ordered TaW4.5Mo0.5 (P-3m1), -0.8% biaxial strain in the (11-20) plane; DFT (PBEsol); V/N: 16 Å³/atom
Al4CO4 (Cmc21), -0.5% uniaxial strain along [100]; r2SCAN meta-GGA; V/N: 12 Å³/atom [experimental value: unstrained Al4CO4 (Cmc21): volume 12.46 Å³/atom (diffraction)]
PtAg3 (P63/mmc), started as Cmcm; SOGGA; V/N: 17 Å³/atom
CdHg2S4Zn (C2); HSE06 hybrid DFT; V/N: 24 Å³/atom